| Formula | Symmetry | System | Functional | Formation energy per atom [eV/atom] | lab value |
|---|---|---|---|---|---|
| orthorhombic ScSeS | Pnma, No. 62 | - | r2SCAN+rVV10 | -1.64 | - |
| orthorhombic LaCo2H6 | Cmmm, No. 65 | - | DFT (r2SCAN) | -0.36 | - |
| Co8Cu | I4/mmm | - | DFT (r2SCAN) | 0.05 | - |
| hexagonal Ti5ZnGa3 | P6_3/mcm, No. 193 | - | DFT (r2SCAN) | -0.46 | - |
| hexagonal barium cobalt orthosilicate (BaCoSiO4) | P6_3, No. 173 | - | HSE06+D3 | -2.70 | - |
| monoclinic Cd2Ge2As3N | C2, No. 5 | - | DFT (r2SCAN) | -0.04 | - |
| orthorhombic Ag2PdO2 | Immm, No. 71 | - | HSEsol | -0.24 | - |
| orthorhombic potassium pentafluorobismuthate(III) (K2BiF5) | Pnma, No. 62 | - | r2SCAN+rVV10 | -2.88 | - |
| tetragonal Zn3P2S8 | P-4n2, No. 118 | - | hybrid DFT (HSE06) | -0.56 | - |
| orthorhombic CuGePSe | Pca2_1, No. 29 | - | DFT (r2SCAN) | -0.22 | - |
| orthorhombic vanadium monotelluride (VTe) | Pmmn, No. 59 | no spin | r2SCAN+rVV10 | -0.27 | - |
| triclinic Cu3Nb2O8 | P-1, No. 2 | - | r2SCAN+U | -1.98 | - |
| 2H-lead(II) iodide | P-3m1, No. 164 | - | r2SCAN+rVV10 | -0.73 | formation enthalpy -41.85 kcal/mol (CdI2 type, 298 K) |
| tetragonal Mn3Al | I4/mmm, No. 139 | - | DFT (r2SCAN) | -0.19 | - |
| W3Mn3B4 | Amm2 | - | DFT (r2SCAN) | -0.40 | - |
| tetragonal Si2BP | I-42d, No. 122 | - | r2SCANh | -0.21 | - |
| Ta4GaC3 | P63/mmc | - | DFT (r2SCAN) | -0.66 | - |
| orthorhombic LaV3O9 | C222_1, No. 20 | - | HSEsol | -2.74 | - |
| triclinic barium pyrovanadate (Ba2V2O7) | P-1, No. 2 | - | r2SCAN+U | -2.96 | - |
| Mg2ZnN2 | I4/mmm | - | DFT (r2SCAN) | -0.61 | - |
| monoclinic Na3FeO3 | P2_1/c, No. 14 | - | r2SCAN+U | -1.70 | - |
| alpha-germanium monotelluride | - | - | r2SCANh | -0.02 | formation enthalpy -49.6 kJ/mol (at 298 K) |
| tetragonal CeCr2Si2C | P4/mmm, No. 123 | - | DFT (r2SCAN) | -0.44 | - |
| monoclinic Gd3Co2Ge4 | C2/m, No. 12 | - | DFT (r2SCAN) | -0.69 | - |
| trigonal Rh7Pt2 | P-31m, No. 162 | - | DFT (r2SCAN) | -0.01 | - |
| rhombohedral aluminum monoxycarbide (Al2CO) | R-3m, No. 166 | - | DFT (r2SCAN) | -1.42 | - |
| monoclinic AgZnGaS3 | Cm, No. 8 | - | r2SCAN+rVV10 | -0.72 | - |
| monoclinic Ba3As14 | P2_1/c, No. 14 | - | DFT (r2SCAN) | -0.57 | - |
| cubic ThSn | Fm-3m, No. 225 | - | DFT (r2SCAN) | -0.63 | - |
| Ca2LaPt2 | P21/m | - | DFT (r2SCAN) | -0.97 | - |
| monoclinic Na2ZnSn3 | Cm, No. 8 | - | DFT (r2SCAN) | -0.18 | - |
| LuNi2Ge3 | I4/mmm | - | DFT (r2SCAN) | -0.54 | - |